At the PBE+D3 level, Bi2SSe2 [R-3m] shows a calculated Eg^dir of 0.155 eV.

According to GW (G0W0@PBE), zinc-blende AlP [F-43m, no. 216] has a calculated E_gap of 2.3 eV. In the lab, it shows a band gap of 2.43 eV (zinc blende, 298 K).

According to HSE06, GaAl3O6 [R3] has a calculated widest DOS gap near the Fermi level EF of 7.109 eV and a calculated energy separation between the highest filled and lowest empty states of 7.109 eV. Experiment gives GaAl3O6 (alloy, R-3c) a band gap of 7.88 eV (film, XPS energy-loss onset).

According to MACE-MPA-0+D3(BJ) (machine-learned potential), In2Ga2Te3S [R3m, no. 160] has a bulk modulus K of 25 GPa.